Calculated properties

r²SCAN+rVV10 gives Mn1 S2 (space group R$\bar{3}$m, rhombohedral) (+2.4% biaxial strain in the (0001) plane) a cell volume per atom of 21 Å^3/atom. When unstrained Mn1 S2 (Pa-3) is measured, the volume is 18.76 Å³/atom (diffraction). DFT-PBEsol predicts that pyrite-type CoPS has a cell volume per atom of 13 Å^3/atom.